DFT results

r2SCAN, against HSE06's band edges gives hydrogen in an interstitial position (H_i) in orthorhombic Cu2GeTeS2 (space group Imm2, No. 44) an EC − ED of 0.40 eV, a deepest defect transition level, from the nearer of the VBM and CBM of 0.40 eV, an acceptor transition level relative to the valence band maximum of 0.60 eV and an E_f(H_i⁺, EF = E_VBM) of 1.07 eV.

r²SCAN gives Hf3AlC2 MAX phase a volume per atom of 15.2 Å³ per atom.

r2SCAN+rVV10 predicts that rhombohedral Ag2Hg4Ni3F30 (space group R-3, No. 148) has a compression modulus of 36 GPa.

r2SCAN+rVV10 predicts that triclinic Nb2TeSe3I4 (space group P-1, No. 2) has a ρ of 5.68 g cm⁻³ and an E_coh of 3.62 eV atom⁻¹.

DD-r2SCANH gives MgAl2O4 spinel (space group Fd-3m, No. 227) a calculated energy gap of 9.29 eV.

a calculation of effective masses (r2SCAN on HSE06's structure, without spin-orbit coupling) gives BaLaScO4 (space group Pnma) an energy separation between the CBM and the opposite-spin conduction band edge of 0.00 eV, an energy separation to the next conduction band at the CBM of 0.46 eV, a smallest energy separation to the next band among states near the valence band maximum of 0.00 eV, an effective hole mass mh* along the direction of smallest mass of 1.55 m_e, a highest hole effective mass in any crystal direction of 6.57 m_e and an absolute VBM offset between spin channels of 0.00 eV.

r²SCAN gives tetragonal Zr3Co39Ga38 (space group P4, No. 75) (remark: the magnetic order is undecided) a net magnetic moment μ of 0.00 μB per atom.

r2SCAN+U gives a (211) slab of cubic MoO3 (space group I-43m, No. 217) a surface formation energy of 0.32 J m⁻².

r²SCAN gives a (101) slab of orthorhombic Tl3VO4 (space group Imm2, No. 44) a surface formation energy of 0.30 J m⁻².

r2SCAN+rVV10 gives monoclinic Bi3Mn2SbSeS7 (space group Cm, No. 8) a volume per atom of 23.7 Å³ per atom.

r²SCAN gives Sm2GeSb (space group Cmcm) (remark: 4f moments left out) a net magnetic moment μ of 0.00 μB per atom.

Experimentally, GaAsO4 (P3121) has a volume of 13.61 Å³/atom (173 K, diffraction). r2SCAN+rVV10 predicts that tetragonal GaAsO4 (space group P-42_1m, No. 113) has a volume per atom of 9.4 Å³ per atom.

r2SCAN+U predicts that FeAsO4 (space group P3121) (element: O) has a surface V_O formation energy of 0.92 eV.

r²SCAN predicts that orthorhombic MgGaCrO4 (space group Imma, No. 74) has a net magnetic moment μ of 0.00 μB per atom.

r²SCAN gives orthorhombic CoIrSi (space group Pnma, No. 62) an elastic shear modulus of 96 GPa and a Young's modulus (Y) of 256 GPa.

DD-RSH-CAM with spin-orbit coupling predicts that BaMgO2 (space group P3121) has an offset of the lowest direct gap above the band gap calculated with DD-RSH-CAM of 0.11 eV.

r²SCAN predicts that Ti8ON3 (space group C2/m) has a formation enthalpy of -1.58 eV atom⁻¹.

r²SCAN predicts that cubic Tl2Ce2O7 (space group Fd-3m, No. 227) has a formation enthalpy of -2.02 eV atom⁻¹.

r2SCAN+rVV10 predicts that tetragonal MgAl2SnSb4 (space group I-4, No. 82) has a compression modulus of 49 GPa.

r2SCAN+rVV10 gives rhombohedral Bi3In3Se8 (space group R-3m, No. 166) an elastic shear modulus of 9 GPa and a Young's modulus (Y) of 25 GPa.

HSE gives Pb2Ac2O7 (space group Fd-3m) a calculated direct gap Eg^dir of 1.83 eV and a calculated band gap with SOC of 1.80 eV.

HSE06+D3 predicts that rhombohedral CaMg4S5 (space group R3m, No. 160) has a formation enthalpy of -1.83 eV atom⁻¹.

r2SCAN+rVV10 gives trigonal Ta15Se28 (space group P321, No. 150) a compression modulus of 52 GPa.

r²SCAN predicts that Fe9GaGe2 (space group P4/mmm) has a ρ of 8.15 g cm⁻³, a decomposition energy (negative if stable) of 1 meV atom⁻¹, an E_coh of 4.47 eV atom⁻¹ and a N(EF) of 0.43 per eV per atom.

r2SCAN+rVV10 predicts that trigonal Sr5Ta4O15 (space group P-3m1, No. 164) has a crystal elongation from the Wulff construction of 1, a Wulff shape flatness of 1.21, a Wulff area ratio A_{hkl}/A_total for the dominant form of 29 %, a mean specific surface energy of the Wulff polyhedron of 1.32 J m⁻², a formation energy of a 5-nanometer particle of -3.236 eV atom⁻¹ and a sphericity (Wulff construction) of 0.95.

r²SCAN predicts that rhombohedral CuGeAsS (space group R3m, No. 160) has a volume per atom of 20.1 Å³ per atom.

r²SCAN predicts that γ-CuBr (space group F-43m) has a net magnetic moment μ of 0.00 μB per atom.

r2SCAN+rVV10 gives a (110) slab of orthorhombic Cs2ZrSnTe4 (space group Pbcm, No. 57) a surface formation energy of 0.32 J m⁻².

r²SCAN gives rhombohedral Sc3InO6 (space group R3, No. 146) a calculated direct gap Eg^dir of 4.64 eV.

r²SCAN predicts that a (112) slab of tetragonal Ca2SnTe3 (space group I4/mmm, No. 139) has a surface formation energy of 0.38 J m⁻².

r²SCAN predicts that a (110) slab of orthorhombic Cs3YAs2 (space group Ibam, No. 72) has a surface formation energy of 0.23 J m⁻².

r2SCAN+rVV10 gives a neutral selenium vacancy defect (v_Se) in tetragonal AgIn3As2Se2 (space group P-4m2, No. 115) a change in net magnetic moment per vacancy of 0.00 μB.